{"formula": "Y₂Zr₅O₁₃", "sg": "P1", "xc": "r2SCAN", "enthalpy of formation [eV per atom]": -3.75}
{"formula": "ZnBe₂SeS₂", "sg": "Cmc2₁", "xc": "r2SCAN+rVV10", "mass density [g/cm^3]": 3.75, "energy relative to competing phases [meV per atom]": 49, "E_coh per atom [eV per atom]": 4.10}
{"formula": "Ti₅Ga₂C₃", "sg": "R-3m", "xc": "r2SCAN", "average volume per atom [A^3/atom]": 12.9}
{"formula": "BaSrSiO₄", "sg": "P2₁2₁2₁", "xc": "r2SCAN", "energy relative to competing phases [meV per atom]": -15}
{"formula": "AgCuZnGeS₄", "sg": "I-4", "xc": "HSE06", "calculated minimum direct band gap [eV]": 2.08, "calculated E_g (with SOC) [eV]": 2.07, "mass density [g/cm^3]": 4.48, "energy relative to competing phases [meV per atom]": 1}
{"formula": "KCu₃S₂", "sg": "Fd-3m", "xc": "HSE06", "calculated minimum direct band gap [eV]": 2.60, "measured": "KCu3S2 (C2/m): band gap = 1.46 eV (powder, UV-vis absorption)"}
{"formula": "Sr₂Fe₃CuAs₄", "sg": "P4₂/mcm", "xc": "r2SCAN", "bulk modulus B_0 [GPa]": 63}
{"formula": "RhTe₂", "sg": "Pa-3", "xc": "r2SCAN", "bulk modulus B_0 [GPa]": 103}
{"formula": "Mn₃N₄", "sg": "Pnma", "xc": "r2SCAN", "bulk modulus B_0 [GPa]": 196}
{"formula": "Sc₂Nb₃Si₄", "sg": "P4₁2₁2", "xc": "r2SCAN", "G [GPa]": 105, "elastic modulus (E) [GPa]": 257}
{"formula": "HfTi₂C₂", "sg": "P-3m1", "case": "(01-13) face", "xc": "r2SCAN", "surface energy [J/m^2]": 2.01}
{"formula": "Pb3CdS4", "sg": "C2/m", "xc": "r2SCAN+rVV10", "calculated minimum direct band gap [eV]": 1.32}
{"formula": "Cu₁₃Ge₂", "sg": "P-1", "xc": "RPBE", "remark": "relaxed again to a volume 8% larger than its try's", "ΔE_H (RPBE) [eV]": -0.14, "RPBE E_ad(OH) [eV]": 0.18, "RPBE-calculated ΔE_ads(H) − ΔE_ads(OH) [eV]": -0.33}
{"formula": "CsLa12Zn6Ge5AsO13", "sg": "Pm", "xc": "r2SCAN", "net magnetization [Bohr magnetons per atom]": 0.00}
{"formula": "CuMnS₂", "sg": "Pna2₁", "xc": "r2SCAN", "maximum magnetic moment on an individual atom [μ_B]": 3.91, "volume magnetization μ_0M [T]": 0.61, "magnitude of the spin polarisation of the Fermi-level density of states [%]": 100, "energy gain of the FM state over the most stable alternative spin configuration [meV per magnetic atom]": 58}
{"formula": "HgNb₈P₄Se₈", "sg": "P-6m2", "xc": "r2SCAN+rVV10", "enthalpy of formation [eV per atom]": -0.96}
{"formula": "Pt₁₁Ge₆", "sg": "Imm2", "xc": "r2SCAN", "average volume per atom [A^3/atom]": 16.1}
{"formula": "Ti₂ZnSb₃", "sg": "C2/m", "case": "(201) face", "xc": "r2SCAN", "r2SCAN-calculated hydrogen adsorption energy ΔE_H [eV]": -0.33, "r²SCAN adsorption energy of CH₃ [eV]": 0.55, "difference in adsorption energy (H minus CH₃) at the r2SCAN level [eV]": -0.88}
{"formula": "YCu₂Al₃", "sg": "P6/mmm", "xc": "r2SCAN", "G [GPa]": 78, "elastic modulus (E) [GPa]": 188}
{"formula": "Al2Zr2TaN6", "sg": "R-3m", "case": "no spin", "xc": "r2SCAN", "enthalpy of formation [eV per atom]": -1.42}
{"formula": "chalcopyrite CuAlTe₂", "xc": "a fit to the RPA's screening (on r2SCAN's bands)", "range-separation parameter of the model dielectric function [Å⁻¹]": 1.17}
{"formula": "alpha-MoO₃", "case": "treated as non-magnetic", "xc": "r2SCAN+rVV10", "average volume per atom [A^3/atom]": 12.4, "measured": "MoO3 (Pnma): volume = 12.69 Å³/atom (diffraction)"}
{"formula": "Lu3C2", "sg": "C2/m", "case": "dilute O solute", "xc": "r2SCAN", "E_sol(O_C) [eV]": -6.95, "solution energy of O on the C site at saturation [eV]": -0.35, "O_C defect relaxation volume ΔV_rel [Å³]": -4.9}
{"formula": "RbGa3O5", "sg": "R-3c", "case": "(0001) surface", "xc": "r2SCAN", "E_vac − E_VBM [eV]": 3.33}
{"formula": "KCuAu₄", "sg": "Cmmm", "case": "(110) face", "xc": "r2SCAN", "surface energy [J/m^2]": 0.75}
{"formula": "Ba₈ScHf₃Ta₄O₂₄", "sg": "Pm-3m", "xc": "r2SCAN", "average volume per atom [A^3/atom]": 14.1}
{"formula": "LuCo₂P₂", "sg": "I4/mmm", "case": "(101) face", "xc": "r2SCAN", "surface energy [J/m^2]": 1.81}
{"formula": "NaNiP", "sg": "P4/nmm", "xc": "r2SCAN", "net magnetization [Bohr magnetons per atom]": 0.00}
{"formula": "Ba4WO7", "sg": "C2/c", "case": "(31-2) surface", "xc": "r2SCAN", "surface energy [J/m^2]": 0.63}
{"formula": "InS2", "sg": "P-3m1", "xc": "optB86b-vdW", "average volume per atom [A^3/atom]": 20.8}
{"formula": "Sr₃HgSnS₄F₄", "sg": "C222₁", "xc": "r2SCAN", "mass density [g/cm^3]": 4.61, "energy relative to competing phases [meV per atom]": 51, "E_coh per atom [eV per atom]": 4.34}
{"formula": "SrY₂Si₃O₁₀", "sg": "P-1", "xc": "r2SCAN", "self-trapped electron level depth [eV]": 1.75, "self-trapping energy E_ST for electrons [eV]": 0.49, "energy level below the CBM of an electron self-trapped on Y [eV]": 1.75}